DFT results

Task: estimate the HSE06 result for tetragonal Zn2GeO4 [I-42d, no. 122] (at 2.5 GPa).
Answer: volume 12.0 Å³ per atom
As measured, Zn2GeO4 (R-3) at ambient pressure has a volume of 13.41 Å³/atom (diffraction).